Hf₃Si₃N₈ (space group #174) | DFT (PBE) (remark: without LO-TO splitting) | maximum zone-center phonon frequency (no LO-TO splitting) 942 cm-1
FeCoPdNi (space group #47) | EAM (force field) | volume per atom 12.3 A^3/atom
ZnSnO₂ (space group #99) | MACE-MPA-0 (machine-learned potential) (remark: doubtful: it includes the strain energy of another functional's geometry) | E_f -1.27 eV/atom
FeBiBr (space group #31) | DFT (r2SCAN) | magnetic moment per atom 0.78 μB/atom
WMoN₂F₂ (space group #187) | DFT-LDA (remark: doubtful: it includes the strain energy of another functional's geometry) | E_f -0.48 eV/atom
B2 AuCd (space group Pm-3m), -0.5% biaxial strain in the (110) plane | PET-OMAD-S (machine-learned potential) | strain-induced change in total energy 0.412 meV atom⁻¹ | average in-plane stress (tensile positive) -0.740 GPa
Zr₂TiC₃ (space group #164) | DFT-LDA | E_f -0.90 eV/atom
Ba₂ZrTiO₆ (space group #123), +2.4% uniaxial strain along [110] | DFT (PBE) | volume per atom 14.3 A^3/atom
RbVBr₃ (space group #194) | DFT (PBEsol) (remark: doubtful: the run may have ended in a false, metastable or unconverged electronic or spin state) | volume per atom 27.5 A^3/atom; vs lab value: volume = 29.85 Å³/atom (diffraction)
TaMo₂N₃ (space group #164), at 9 GPa | DFT (PBE) | volume per atom 10.1 A^3/atom
BiTaO₄ (space group #65) | DFT (r2SCAN) | volume per atom 14.2 A^3/atom; vs lab value: BiTaO4 (Pnna): volume = 13.72 Å³/atom (diffraction)
TmMnCu₁₂ (space group #226) | DFT (PBE) | a-axis lattice constant 11.56 Å
Ba₃HfPb₂O₉ (space group #123) | DFT (r2SCAN) | volume per atom 15.3 A^3/atom
CoPd (space group R-3m) | DFT (PBE) | volume per atom 13.4 A^3/atom
B3 AlP, -1.6% biaxial strain in the (001) plane | PET-OMat-S (machine-learned potential) | strain-induced change in total energy 4.432 meV atom⁻¹ | average in-plane stress (tensile positive) -2.119 GPa
MgZnGe₂O₆ (space group #146), on the lattice of MgZnSn2O6 | SevenNet-l3i5 (machine-learned potential) | incompressibility 50 GPa
Co₃NiC₂ (space group #6), +1.2% biaxial strain in the (001) plane | DFT (PBEsol) | maximum distance from Ni to its first-shell neighbors 1.940 Å | strain along the (001) plane normal -1.445 %
Mg2CrMoO8 (space group Amm2) | DFT (PBEsol) | calculated min. direct gap 2.592 eV
MnTaO₂S₂ (space group #6), at 8 GPa | DFT (r2SCAN) (remark: doubtful) | volume per atom 14.6 A^3/atom
ScGaAl₂N₄ (space group #111) | DFT (PBE) | volume per atom 11.9 A^3/atom
simple cubic Sb | DFT (PBEsol) | Poisson's ratio (Voigt–Reuss–Hill average) 0.337; vs lab value: Sb (rhombohedral, R-3m): Poisson's ratio = 0.33 (polycrystal, derived from measured elastic moduli)
PdPb₂ (space group #140), -0.5% biaxial strain in the (001) plane | DFT (PBEsol) | calculated band gap 0.00 eV; vs lab value: unstrained PdPb2 (I4/mcm): band gap = 0 eV (a metal, no gap)
Pb₃Si (space group #160), on the lattice of Sn3Si | DFT (PBE) | near-Fermi-level density of states (DOS, window half-width ≈ 0.2 eV) 0.244 states/eV per atom
Co2HfGa2 (space group I4/mmm), -1% uniaxial strain along [001] | DFT (PBEsol) | calculated band gap 0.00 eV
TaNbW₂Si₈ (space group #35), Cmm2 order with 25% unlike pairs | DFT (PBE) (remark: doubtful: it includes the strain energy of another functional's geometry) | total energy with respect to the Cmm2 configuration with 50% unlike-atom pairs 4.509 meV atom⁻¹
InGa₅AlSb₇ (space group #160), +1.6% biaxial strain in the (10-10) plane | DFT (PBE) | strain-induced change in total energy 4.159 meV atom⁻¹ | average in-plane stress (tensile positive) 1.390 GPa
NaVS₂ (space group #164) | DFT (PBE) | theoretical density 3.124 g/cc | nearest-neighbor distance averaged over all atoms 2.561 Å | a-axis lattice constant 3.564 Å | unit-cell edge length c 6.672 Å | ⟨d_NN⟩ (Na site, 6-fold coordination) 2.858 Å
TaVC2 (space group P4/mmm) | DFT (PBEsol) | near-Fermi-level density of states (DOS, window half-width ≈ 0.2 eV) 0.486 states/eV per atom | mean magnitude of the group velocity on the Fermi surface 5.337 10⁵ m/s | shear modulus (VRH average) 228.2 GPa | Young's modulus (Voigt–Reuss–Hill average) 556.2 GPa | elastic constant C11 625.6 GPa | elastic constant C12 245.6 GPa
ZrTiO4 (space group C2/m), -1.5% biaxial strain in the (001) plane | DFT (PBE) | strain-induced change in total energy 4.907 meV atom⁻¹ | average in-plane stress (tensile positive) -3.741 GPa
FePt₂Ni₉ (space group #123) | WC | magnetic moment per atom 0.77 μB/atom
CoPtNi2 (space group Pmmm) | EAM (force field) | incompressibility 196 GPa
NbO2 (space group I41/a), -2.4% uniaxial strain along [001] | DFT (PBEsol) | strain-induced change in total energy 6.191 meV atom⁻¹ | uniaxial normal stress (compression negative) -6.840 GPa